Simulation summary

With DFT (r2SCAN), we obtain for beta-AuTi3 in Pm-3n, no. 223 (-0.8% biaxial strain in the (001) plane) a cell volume per atom of 16.3 Å³/atom. When unstrained AuTi3 (Pm-3n) is measured, the volume is 16.54 Å³/atom (diffraction).

With PBE+D3(BJ)-ATM, we obtain for ZrSnBa2O6 in P4/mmm, no. 123 a cell volume per atom of 14.6 Å³/atom.

Calculations on CsAu3PCl in P3m1 with r2SCAN+D3(BJ) (remark: doubtful: it relaxed to a cell whose proportions differ from the given one's by over 8%) yield a cell volume per atom of 28.3 Å³/atom.

With DFT-PBE, we obtain for MnSO4 in Cmcm (+0.75% biaxial strain in the (100) plane) a cell volume per atom of 12.7 Å³/atom. As measured, unstrained MnSO4 (Cmcm) has a volume of 12.09 Å³/atom (diffraction).

With optB88-vdW, we obtain for oldhamite (calcium monosulfide) (-0.75% biaxial strain in the (001) plane) a cell volume per atom of 22.6 Å³/atom. Measurements on unstrained CaS (Fm-3m) find a volume of 23.03 Å³/atom (diffraction).

Calculations on Ga2InSb3 in I-4m2, no. 119 with PET-OMat-S (machine-learned potential) yield a cell volume per atom of 32.1 Å³/atom.

Calculations on TiMo3N4 in P2/m with PET-MAD-S 1.6 (machine-learned potential) yield a cell volume per atom of 10.0 Å³/atom.

With DFT (LDA), we obtain for alpha-germanium(II) telluride in R3m, no. 160 a cell volume per atom of 26.1 Å³/atom. In the lab, GeTe (Fm-3m) shows a volume of 26.81 Å³/atom (diffraction).

Calculations on Sn2PbBaO6 in P4/mmm, no. 123 with MACE-MPA-0 (machine-learned potential) yield a cell volume per atom of 14.3 Å³/atom.

With DFT-PBEsol, we obtain for MgOsYLa in F-43m, no. 216 a cell volume per atom of 22.9 Å³/atom.

With DFT-PBEsol, we obtain for NbTiHf2N4 in Cmmm, no. 65 (+1% biaxial strain in the (001) plane) a cell volume per atom of 10.8 Å³/atom.

Calculations on Ti3ZrO8 in Cmmm, no. 65 with SevenNet-l3i5 (machine-learned potential) yield a cell volume per atom of 11.3 Å³/atom.

Calculations on vacancy-ordered double perovskite cesium hexachlorotungstate(IV) with PET-OMat-S (machine-learned potential) yield a cell volume per atom of 33.1 Å³/atom. Experimentally, Cs2WCl6 (Fm-3m) has a volume of 29.87 Å³/atom (293 K, diffraction).

With DFT (LDA), we obtain for HgCdSSe in P3m1, no. 156 (-0.75% uniaxial strain along [11-20]) a cell volume per atom of 25.6 Å³/atom.

With PBE+U, we obtain for Fe2YSrO5 in I4/mmm, no. 139 a cell volume per atom of 13.1 Å³/atom.

Calculations on Pt3Co3Fe2 in P4mm, no. 99 with EAM (force field) yield a cell volume per atom of 12.4 Å³/atom.

With GFN1-xTB (tight binding), we obtain for PdNi7Si8 in Cm (-2% biaxial strain in the (001) plane) (remark: doubtful: it relaxed to a cell whose proportions differ from the given one's by over 8%) a cell volume per atom of 14.0 Å³/atom.

Calculations on Al2Ga3In3As8 in P3m1, no. 156 (+1.2% biaxial strain in the (0001) plane) with PET-OMat-S (machine-learned potential) yield a cell volume per atom of 26.4 Å³/atom.

Calculations on lanthanum titanium trioxide in I4/mcm, no. 140 with SevenNet-0 (machine-learned potential) yield a cell volume per atom of 12.4 Å³/atom. Experiment gives LaTiO3 (Pm-3m) a volume of 12.05 Å³/atom (diffraction).

With SevenNet-l3i5 (machine-learned potential), we obtain for tantalum(V) oxide in Cmmm, no. 65 (+2.4% uniaxial strain along [010]) a cell volume per atom of 14.3 Å³/atom. Experimentally, unstrained Ta2O5 (Pmmm) has a volume of 12.73 Å³/atom (diffraction).

With PET-OMAD-S (machine-learned potential), we obtain for ZrMoN2 in P-6m2, no. 187 a cell volume per atom of 10.7 Å³/atom.

Calculations on AuY2O4 in I4/mmm, no. 139 with MACE-MPA-0 (machine-learned potential) yield a cell volume per atom of 14.0 Å³/atom.

With PET-OMat-S (machine-learned potential), we obtain for η-InCu2 in P63/mmc, no. 194 (at 6 GPa) a cell volume per atom of 14.6 Å³/atom.

Calculations on FePdCo2 in P21/m, no. 11 (-2.25% biaxial strain in the (001) plane) with MACE-MPA-0 (machine-learned potential) yield a cell volume per atom of 12.4 Å³/atom.

With r2SCAN+rVV10, we obtain for Ga2In3P2As3 in R3m, no. 160 (-0.5% biaxial strain in the (0001) plane) a cell volume per atom of 24.6 Å³/atom.

With GFN1-xTB (tight binding), we obtain for tungsten(IV) sulfide in P63/mmc, no. 194 (+4.5% uniaxial strain along [1-100]) a cell volume per atom of 17.6 Å³/atom. As measured, unstrained WS2 (P63/mmc) has a volume of 17.68 Å³/atom (diffraction).

With MEAM (force field), we obtain for γ′-Co3Ti a cell volume per atom of 11.7 Å³/atom. In experiments on it, the volume is 11.80 Å³/atom (diffraction).

With DFT-PBEsol, we obtain for TaSbO5 in P1, no. 1 (P1 order with 33% unlike pairs) a cell volume per atom of 13.8 Å³/atom.

With MACE-MPA-0 (machine-learned potential), we obtain for Cu2AgSb in F-43m, no. 216 (at 6 GPa) a cell volume per atom of 16.1 Å³/atom.

With PBE+D3, we obtain for Ga3In2As5 in C2, no. 5 (-2.4% uniaxial strain along [100]) a cell volume per atom of 25.6 Å³/atom.

With PET-OMAD-S (machine-learned potential), we obtain for SnSi3CGe3 in Cm (+0.75% biaxial strain in the (010) plane) a cell volume per atom of 19.5 Å³/atom.

Calculations on InGe in I-4m2, no. 119 with DFT (LDA) yield a cell volume per atom of 21.6 Å³/atom.